At the PBEsol level, Al2Ga3InP2As4 (P1) shows a calculated Eg^dir of 0.989 eV.
At the GW (G₀W₀@PBE) level, TiZr2HfO8 (P2) shows a calculated Eg^dir of 4.721 eV.
At the GLLB-SC level, a sheet of HgCdBr4 shows a calculated Eg^dir of 3.765 eV.
According to HSE06@PBE, ZnMg3O4 (Pmm2) ((010) plane strained biaxially by -1.5%) has a calculated Eg^dir of 4.546 eV.
At the HSE06@PBE level, AgH2AlCO5 (Imma) (in the NaH2AlCO5 lattice) shows a calculated Eg^dir of 4.564 eV.
According to PBE+D3(BJ), InGa3Te4 (P3m1) has a calculated Eg^dir of 0.280 eV.
At the HSE06@PBE level, CsHSO4 (P21/c) (-2.4% uniaxial strain along [100]) shows a calculated Eg^dir of 7.599 eV.
At the PW91 level, Li2TaNbO6 (R-3) (+2.4% biaxial strain in the (0001) plane, other dimensions held) shows a calculated Eg^dir of 2.803 eV.
According to WC, 4H-ZnS (P63mc) (-0.8% biaxial strain in the (0001) plane) has a calculated Eg^dir of 1.870 eV. As measured, unstrained ZnS (4H, P63mc) has a band gap of 3.85 eV.
According to PBEsol, GeSi5N8 (Pm) (-3% biaxial strain in the (010) plane, other dimensions held) has a calculated Eg^dir of 4.133 eV.
According to r²SCAN, MgZnO2 (Cm) (+3% uniaxial strain along [001]) has a calculated Eg^dir of 2.304 eV. In experiments on MgZnO2 (alloy, P63mc), the band gap is 4.5 eV (film).
At the GW (G₀W₀@LDA) level, lime (CaO) (external pressure of 4 GPa) shows a calculated Eg^dir of 6.592 eV. Measurements on CaO (NaCl structure, Fm-3m) at ambient pressure find a smallest direct gap of 6.88 eV (2 K, at X).
According to revPBE+D3(BJ), In2AlN3 (Cmc21) (-2.4% biaxial strain in the (100) plane, other dimensions held) has a calculated Eg^dir of 1.301 eV.
At the PBE0 level, tungsten(IV) sulfide (P63/mmc) ((0001) plane strained biaxially by -2%) shows a calculated Eg^dir of 3.374 eV. Measurements on unstrained WS2 (P63/mmc) find a smallest direct gap of 1.98 eV (300 K, A exciton transition energy, exciton binding not added).
According to r²SCAN, TaHfLaO6 (P312) has a calculated Eg^dir of 4.808 eV.
According to PBE0@PBE, Cd6Se5Te (R3) (+3% uniaxial strain along [0001]) has a calculated Eg^dir of 1.978 eV.
According to GW (G₀W₀@PBE), ScGaN2 (R-3m) (+1% biaxial strain in the (10-10) plane) has a calculated Eg^dir of 3.617 eV.
According to HSE06+D3(BJ), Mg2SeTe (Pmn21) has a calculated Eg^dir of 2.845 eV.
At the PBEsol level, hexagonal lanthanum sesquioxide ((0001) plane strained biaxially by -3%) shows a calculated Eg^dir of 3.832 eV. Experiment gives La2O3 (C-form, Ia-3) an optical gap of 5.6 eV (film, onset of strong absorption, UV absorption edge).
According to GW (G₀W₀@PBE), yttrium oxide iodide (P4/nmm) has a calculated Eg^dir of 5.108 eV.
According to LDA, chalcopyrite silver gallium disulfide ((001) plane strained biaxially by -1%) has a calculated Eg^dir of 0.835 eV. Experiment gives unstrained AgGaS2 (chalcopyrite, I-42d) a band gap of 2.75 eV.
At the r²SCAN level, Zn3Cd2S4Se (R3m) (external pressure of 1.5 GPa) shows a calculated Eg^dir of 1.792 eV.
At the PBEsol+D3 level, Zn4SeTe3 (R3m) (uniaxial strain ε = +1.5% along [0001]) shows a calculated Eg^dir of 0.637 eV.
At the r2SCAN+rVV10 level, Zr2Se3S (Cm) shows a calculated Eg^dir of 0.756 eV.
At the revPBE+D3(BJ) level, GeSiO4 (Cmmm) (uniaxial strain ε = -2% along [100]) shows a calculated Eg^dir of 2.873 eV.
At the HSE06 level, YNaAsBr (R3m) ((0001) plane strained biaxially by +2%) shows a calculated Eg^dir of 3.022 eV.
At the GLLB-SC level, InCuGeS4 (I-4) ((001) plane strained biaxially by -1.2%) shows a calculated Eg^dir of 2.424 eV.
According to PBE0@PBE, wurtzite boron nitride (uniaxial strain ε = +1% along [0001]) has a calculated Eg^dir of 10.65 eV. When BN (hexagonal layered, P63/mmc) is measured, the smallest direct gap is 6.36 eV (film, 300 K, photocurrent excitation spectroscopy).
At the B3LYP level, AlSc3N4 (P-43m) (ε = +1.5% along [110], all other strain components zero) shows a calculated Eg^dir of 4.050 eV.
According to PBE, TiZrHfSiO8 (I-4m2) has a calculated Eg^dir of 3.656 eV.
According to mBJ, Zn4InScO7 (P63/mmc) has a calculated Eg^dir of 3.013 eV.
According to GW (G₀W₀@PBE), Ta2O5 (Cmmm) (+2% biaxial strain in the (100) plane) has a calculated Eg^dir of 3.788 eV. Experiment gives unstrained Ta2O5 (Amm2) a band gap of 4.0 eV (powder, diffuse reflectance).